{"formula": "monoclinic Ba2VO3 (barium vanadium oxide)", "sg": "C2/m", "xc": "LDA", "remark": "doubtful: it includes the strain energy of another functional's geometry", "formation energy [eV/atom]": -2.30}
{"formula": "orthorhombic V2CrSi6 (vanadium chromium silicide)", "sg": "C222", "xc": "BEEF-vdW", "formation energy [eV/atom]": -0.42}
{"formula": "rhombohedral CdBe4SSe4", "sg": "R3m", "xc": "TPSS", "formation energy [eV/atom]": -0.75}
{"formula": "GeSi7C2", "sg": "R3m", "xc": "GGA-PBEsol", "formation energy [eV/atom]": 0.32}
{"formula": "tetragonal intermetallic Ta4RuAu", "sg": "P4/mmm", "xc": "r²SCAN", "formation energy [eV/atom]": -0.09}
{"formula": "Cr3Co4", "sg": "I4/mmm", "xc": "PET-OMat-S (machine-learned potential)", "remark": "doubtful: it relaxed to a cell whose proportions differ from the given one's by over 8%", "formation energy [eV/atom]": 0.17}
{"formula": "rhombohedral intermetallic La3Cu7Pd2", "sg": "R-3m", "xc": "PET-OMat-S (machine-learned potential)", "formation energy [eV/atom]": -0.28}
{"formula": "tetragonal ordered CuIn2.5Ga0.5P2S2", "sg": "I-42m", "xc": "MACE-MPA-0 (machine-learned potential)", "formation energy [eV/atom]": -0.37}
{"formula": "monoclinic Ge5Se5S", "sg": "Cm", "xc": "GGA-PBEsol", "formation energy [eV/atom]": -0.23}
{"formula": "trigonal Al5InSb2As4", "sg": "P3m1", "xc": "HSE", "remark": "doubtful: it includes the strain energy of another functional's geometry", "formation energy [eV/atom]": -0.45}
{"formula": "rhombohedral Sr3Lu4O9 (strontium lutetium oxide)", "sg": "R3", "xc": "r²SCAN", "formation energy [eV/atom]": -3.53}
{"formula": "tetragonal BiTe (bismuth telluride)", "sg": "P4/mmm", "xc": "optB86b-vdW", "remark": "doubtful: it includes the strain energy of another functional's geometry", "formation energy [eV/atom]": -0.07, "experiment": "BiTe (P-3m1): formation enthalpy = -34 kJ/mol (298 K, EMF of concentration cells)"}
{"formula": "rhombohedral Y3BiO6 (yttrium bismuth oxide)", "sg": "R-3", "xc": "r²SCAN", "formation energy [eV/atom]": -3.21}
{"formula": "Mg2BeCd3Se6", "sg": "P3m1", "xc": "rVV10", "remark": "doubtful: it includes the strain energy of another functional's geometry", "formation energy [eV/atom]": -0.77}
{"formula": "tetragonal intermetallic Cr4Fe", "sg": "I4/m", "xc": "MACE-MPA-0 (machine-learned potential)", "formation energy [eV/atom]": 0.10}
{"formula": "rhombohedral In5GaAlP7 (indium gallium aluminum phosphide)", "sg": "R3m", "xc": "GGA-PBEsol", "formation energy [eV/atom]": -0.26}